[CAM-B3LYP] FrKF2 (R-3m), -3.6% biaxial strain in the (0001) plane, other dimensions held: calculated Eg (direct) = 10.47 eV
[optB88-vdW] barium difluoride (P-62m): mean atomic volume = 17.9 Å³/atom [experiment: BaF2 (Fm-3m): volume = 19.86 Å³/atom (diffraction)]
[DFT-r2SCAN] BaCdS2O8 (R-3): mean atomic volume = 13.6 Å³/atom
[DFT-r2SCAN] Cd2Zn3SSe4 (R3m): ΔHf = -0.81 eV atom⁻¹
[PET-MAD-S 1.6 (machine-learned potential)] SnSi7 (P-4m2), +2.4% biaxial strain in the (001) plane: mean atomic volume = 22.4 Å³/atom
[rMS-RPBEl] Li2CuRh3S6 (R-3): harmonic mean of the directional hole effective masses = 1.209 m_0
[PET-OMat-S (machine-learned potential)] ScHfZnGa (P4mm): ΔHf = -0.38 eV atom⁻¹
[DFT-r2SCAN] CsLi2As (Pmmn) (remark: doubtful): harmonic mean of the directional hole effective masses = 0.477 m_0